Crystal, Symmetry, System, Functional, Remark, Cell volume per atom [Å^3/atom], measured
MoNi, P4/mmm, -, PET-OMat-S (machine-learned potential), -, 13.1, -
SrIrZn2, R3m, -4.5% biaxial strain in the (0001) plane, GGA-PBEsol, -, 20.3, -
Zr2Al3, P4/m, -, r²SCAN, -, 18.6, -
CdNbNi2, P4/mmm, -, vdW-DF-C09, -, 14.3, -
YGa2AlAs4, I-42m, -, r²SCAN, -, 25.5, -
SrCuSi, P6_3/mmc, -, HSE03, -, 23.0, -
WNb6Pd, I4/mmm, -, r²SCAN, -, 17.3, -
Li3Sn, Fm-3m, at 3 GPa, AM05, -, 16.1, -
Al4CO4 (aluminium tetraoxycarbide), Cmc2_1, +1% biaxial strain in the (001) plane, DFT-LDA, -, 12.2, unstrained Al4CO4 (Cmc21): volume 12.46 Å³/atom (diffraction)
Hf2TiSe4Te2, P3m1, -, rVV10, -, 26.6, -
kesterite copper zinc tin sulfide, -, -, MACE-MPA-0 (machine-learned potential), -, 20.4, "volume 20.02 Å³/atom (293 K, diffraction)"
TaNbCuAl3, R3m, -1% uniaxial strain along [1-100], GGA-PBEsol, -, 14.7, -
BeAg2SnSe4, I-42m, -, GGA-PBEsol, -, 23.8, -
InBNP, R3m, at 5 GPa, WC, -, 13.3, -
Sc3Ir2Ag, Cmmm, -, MACE-MPA-0 (machine-learned potential), -, 17.7, -
Nb6C2ON3, Cm, +2.4% biaxial strain in the (001) plane, GGA-PBEsol, -, 11.8, -
Cd3GeN, Pm-3m, -, r²SCAN, -, 19.1, -
RbK5P2, P3m1, +1.5% biaxial strain in the (0001) plane, HSE, -, 37.0, -
Mg3V2O8 (magnesium orthovanadate), Cmce, -, MACE-MPA-0 (machine-learned potential), -, 11.5, -
ZrV3C4, Pm-3m, -, GGA-PBEsol, -, 9.8, -
Mg2Al2S2Se3, P-3m1, -4.5% uniaxial strain along [1-100], HSE06+D3, -, 21.5, -
TiTaCu2, P-6m2, -, TM, doubtful: the cell isn't fully relaxed, 14.6, -
Mo2SSe2Te, R3m, -2.4% biaxial strain in the (0001) plane, rVV10, -, 21.0, -
SrMg2AsP, P3m1, 1 + 1 superlattice, GGA-PBEsol, -, 23.7, -
CdZn2SSe2, Cm, +3% uniaxial strain along [100], r²SCAN, -, 23.7, -
Sn6O, P-31m, -, r2SCAN-L, -, 24.6, -
hexagonal lanthanum(III) oxide, -, -, GGA-PBEsol, -, 16.0, La2O3 (Ia-3): volume 18.62 Å³/atom (diffraction)
chalcopyrite AgFeSe2, I-42d, -, BEEF-vdW, -, 24.9, -
Li2BaHfO4, I-42m, -, GGA-PBEsol, -, 13.8, -
alpha-sodium ferrite, R-3m, -, optPBE-vdW, not the ground state, 10.9, NaFeO2 (Pna21): volume 13.60 Å³/atom (diffraction)
Cd3Zn4Se7, R3m, +2% biaxial strain in the (0001) plane, HSE, -, 26.3, -
AlB5Sb5As, Pm, -, HSE, -, 18.8, -